Computed values

At the rev-vdW-DF2 level, CNOF5 (space group P1) shows a theoretical energy band gap of 3.39 eV.
At the DFT (r2SCAN) level, GaCsOBr2 (space group Pnma) shows a theoretical energy band gap of 4.15 eV.
At the hybrid DFT (HSE06) level, Ti2BiKO6 (space group R3) shows a theoretical energy band gap of 4.52 eV. When K0.5Bi0.5TiO3 (alloy, P4mm) is measured, the optical gap is 3.01 eV (ceramic, direct, UV-visible).
According to hybrid DFT (HSE06), kesterite Cu2ZnGeS4 (space group I-4) has a theoretical energy band gap of 1.91 eV. In experiments on Cu2ZnGeS4 (I-4), the band gap is 2.07 eV (300 K, optical transmission).